DFT-PBEsol run on wurtzite aluminum phosphide, +2% uniaxial deformation along [11-20] finished: min. optical phonon freq. at Γ (imag. as negative) = 98.67 cm⁻¹, average ε_∞ = 8.411; vs expt.: unstrained AlP (zinc-blende, F-43m): electronic permittivity = 7.5
PBE+U run on Ni2S3O9 in P63/m finished: E_form = -1.47 eV/atom
DFT-PBEsol run on Rb3Ge3Br2ClI6 in Cm, No. 8, -0.75% (001) biaxial strain finished: calculated lowest direct bandgap = 0.532 eV
DFT-PBE run on InGa2P2As in Imm2, No. 44, +1.2% uniaxial deformation along [100] finished: E_strain = 1.075 meV per atom, stress along the uniaxial loading direction (positive for tension) = 1.200 GPa
PBE+D3 run on GaAl2P3 in P3m1, No. 156 (remark: without LO-TO splitting) finished: highest optical phonon frequency at Γ = 446 cm⁻¹
rev-vdW-DF2 run on Sc2GeSb2Se7 in P-3m1, No. 164, -0.75% (0001) biaxial strain finished: cell volume per atom = 25.1 Å³/atom
PET-OMat-S (machine-learned potential) run on TaWMo in Fmm2 finished: cell volume per atom = 16.6 Å³/atom
GFN1-xTB (tight binding) run on 2H-WSSe in P63mc, No. 186, +1% (0001) biaxial strain (remark: doubtful: it relaxed to a cell whose proportions differ from the given one's by over 8%; without LO-TO splitting) finished: highest optical phonon frequency at Γ = 415 cm⁻¹; vs expt.: WSSe (Janus 2H-type monolayer, P3m1): highest zone-centre phonon = 423 cm⁻¹ (monolayer, 10 K, Raman)
AM05 run on tetragonal LiH2N, at a pressure of 6 GPa finished: orientationally averaged effective hole mass (harmonic average) = 3.353 m_0
HSE06@PBE run on AlAsO4 (aluminum arsenate) in I-4, No. 82 finished: calculated lowest direct bandgap = 6.200 eV
SevenNet-0 (machine-learned potential) run on cubic zirconia in Fm-3m, No. 225 finished: bulk elastic modulus = 226 GPa; vs expt.: ZrO2 (cubic, Fm-3m): bulk modulus = 239 GPa (film, nanostructure, nanocrystalline, 5-10 nm grains, stabilizer-free, derived from indentation, nanoindentation)
r2SCAN+D3(BJ) run on realgar (arsenic monosulfide) finished: minimum first-shell distance around S = 2.236 Å, longest center-to-vertex distance in the S coordination polyhedron = 2.252 Å